Sc3InS3Se3 (R3m) / PET-OMAD-S+D3(BJ) (machine-learned potential) / volume 21.2 A^3/atom
BaSr2Sn3O6 (C2) / DFT (PBE) / theoretical band gap 0.22 eV
HfZrS2Se2 (P-3m1), +2% biaxial strain in the (0001) plane / GW (G₀W₀@PBE) / theoretical band gap 0.92 eV
β-lead difluoride, -1.5% biaxial strain in the (111) plane / DFT (PBEsol) (remark: without LO-TO splitting) / highest-frequency Γ mode without LO–TO splitting 257 cm⁻¹ [experiment: unstrained PbF2 (Fm-3m): highest zone-centre phonon 257 cm⁻¹ (300 K, Raman scattering)]